Calculated properties

We ran DFT (PBEsol) on BaPbSn2O6 [Pmm2, No. 25] (+2% biaxial strain in the (100) plane) and found that its computed direct band gap is 0.877 eV. We ran PET-OMat-S (machine-learned potential) on spinel nickel germanate (+1.6% biaxial strain in the (001) plane, other dimensions held) and found that its strain energy per atom is 6.221 meV/atom and its direction-averaged in-plane stress σip (positive for tension) is 5.954 GPa. When Sc3InO6 [R3, No. 146] is calculated with DFT (r2SCAN) (remark: doubtful: it includes the strain energy of another functional's geometry), the formation energy from the elements is -3.32 eV/atom. We ran DFT (r2SCAN) on ideal beta-cristobalite germanium dioxide [Fd-3m, No. 227] and found that its formation energy from the elements is -1.60 eV/atom. When GeO2 (phase not stated) is measured, the formation enthalpy is -580 kJ/mol (298 K). We ran MACE-MPA-0 (machine-learned potential) on MgAl2 [Fd-3m, No. 227] and found that its lowest zone-center optical phonon frequency (negative if imaginary) is 113.0 cm⁻¹. When Ga2Al2PAs3 [Cm, No. 8] (+2% uniaxial strain along [100]) is calculated with DFT (PBE), the computed band gap is 1.03 eV. When β-silver telluride (-1.5% biaxial strain in the (001) plane) is calculated with DFT (r2SCAN), the maximum first-shell bond length around tellurium is 3.144 Å and the out-of-plane strain normal to (001) is 1.609 %. When Rb4PF [P-6m2] is calculated with PBE+D3(BJ) (remark: doubtful: the gap is so narrow that the bands may be crossed or inverted), the computed band gap is 0.08 eV. When GaBP2 [P-4m2, No. 115] (on the lattice of AlBP2) is calculated with RPBE+D3 (remark: doubtful), the static dielectric constant κ is 11.7. When lanthanum lutetium oxide [P3m1, No. 156] is calculated with DFT-LDA, the crystal density is 8.758 g/cc, the average nearest-neighbour interatomic distance is 2.238 Å, the lattice constant a is 3.705 Å, the unit-cell edge length c is 5.771 Å and the ⟨d⟩ from the Lu site to its 4 NNs is 2.152 Å. We ran SevenNet-l3i5 (machine-learned potential) on Ni3Au [R-3m, No. 166] (remark: without LO-TO splitting) and found that its highest Γ-point phonon frequency is 296 cm⁻¹. We ran DFT (PBEsol) on cubic SrZrO3 [Pm-3m] (at 5 GPa, started as Pm-3m) and found that its lattice constant a is 4.088 Å, its crystal density is 5.512 g/cc, its average nearest-neighbour interatomic distance is 2.214 Å and its shortest Zr–X distance (X any atom) is 2.044 Å. Measurements on SrZrO3 (cubic perovskite, Pm-3m) at ambient pressure find a = 4.154 Å and a density of 5.48 g/cm³ (pycnometry). When Ge2CO6 [C2, No. 5] (-1.6% biaxial strain in the (001) plane) is calculated with HSE06@PBE, the computed band gap is 5.70 eV. When InBPAs [Pmm2, No. 25] is calculated with PET-OMat-S (machine-learned potential), the volume per atom is 19.3 Å³/atom. When titanium carbide [F-43m, No. 216] (on the lattice of SnC) is calculated with DFT (r2SCAN), the computed band gap is 0.86 eV. We ran DFT-LDA on 1T-chromium ditelluride [P-3m1, No. 164] (on the lattice of RhTe2) and found that its net magnetic moment μ is 0.85 μB/atom. In the lab, unstrained CrTe2 (P-3m1) shows a saturation moment per atom of 0.7 μB (magnetisation). We ran RPBE on a two-dimensional structure of SnHfS2Se2 (on the lattice of SnGeS2Se2) and found that its computed band gap is 0.00 eV. We ran HSE06@PBE on magnesium metasilicate [Cm, No. 8] (at 2.5 GPa) and found that its computed band gap is 3.83 eV. In experiments on MgSiO3 (enstatite, Pbca) at ambient pressure, the band gap is 8.8 eV (300 K, normal-incidence specular reflectance). We ran SevenNet-0 (machine-learned potential) on Pb3Hg3STe5 [Pmmm, No. 47] and found that its volume per atom is 31.3 Å³/atom. When simple cubic Bi [Pm-3m] is calculated with DFT (PBE), the lattice constant a is 3.275 Å, the crystal density is 9.876 g/cc and the average nearest-neighbour interatomic distance is 3.275 Å. Experimentally, Bi (rhombohedral, R-3m) has a density of 9.807 g/cm³ (299 K). When Cd3Se2Te [P3m1] is calculated with DFT (r2SCAN), the lattice constant a is 4.438 Å, the unit-cell edge length c is 10.87 Å, the crystal density is 5.579 g/cc, the average nearest-neighbour interatomic distance is 2.683 Å, the shortest Cd nearest-neighbour distance is 2.649 Å and the maximum first-shell bond length around cadmium is 2.833 Å. We ran rev-vdW-DF2 on β-H2NiO2 (+1.5% biaxial strain in the (0001) plane, other dimensions held) and found that its largest atomic spin magnetic moment is 1.590 μ_B, its strain energy per atom is 1.994 meV/atom and its direction-averaged in-plane stress σip (positive for tension) is 3.445 GPa. As measured, unstrained H2NiO2 (beta, brucite type, P-3m1) has an ordered moment of 2 μB (powder, for Ni, neutron diffraction). We ran DFT (PBE) on AgSn8Sb [C222, No. 21] (remark: doubtful) and found that its average DOS within approximately ±0.2 eV of the Fermi level is 0.537 states/eV per atom. When perovskite-type Sc3BIn is calculated with BLYP, the average DOS within approximately ±0.2 eV of the Fermi level is 0.966 states/eV per atom. We ran RPBE on K2CuBiBr6 [Fm-3m] (at 1 GPa) and found that its computed direct band gap is 1.608 eV. We ran PBE+U on Na2Mn3RuO8 [P63mc, No. 186] and found that its volume per atom is 11.8 Å³/atom. When Y3LuO6 [R3, No. 146] (+3.6% biaxial strain in the (0001) plane) is calculated with DFT (PBE), the lattice constant a is 5.968 Å, the unit-cell edge length c is 14.61 Å, the crystal density is 5.943 g/cc, the average nearest-neighbour interatomic distance is 2.274 Å, the shortest Y nearest-neighbour distance is 2.287 Å and the maximum first-shell bond length around yttrium is 2.389 Å. We ran PBE+D3(BJ) on WMoSe4 [P-6m2, No. 187] (+3% biaxial strain in the (0001) plane) and found that its lowest zone-center optical phonon frequency (negative if imaginary) is 26.74 cm⁻¹. We ran DFT (PBEsol) on Ag2Ga2SeTe3 [Pmm2, No. 25] (at 4.5 GPa) and found that its average DOS within approximately ±0.2 eV of the Fermi level is 0.421 states/eV per atom. When NiNbO3 [P1, No. 1] is calculated with DFT (r2SCAN), the computed E_CBM − E_VBM over the mesh k-points only (may exceed the true Eg, taken as 0 if below 0.1 eV) is 0.00 eV. We ran MACE-MPA-0+D3(BJ) (machine-learned potential) on B1 calcium sulfide and found that its volume per atom is 22.5 Å³/atom. Measurements on CaS (Fm-3m) find a volume of 23.03 Å³/atom (diffraction). We ran DFT (PBEsol) on Hf3ZrN4 [Cmmm, No. 65] and found that its computed band gap is 0.00 eV.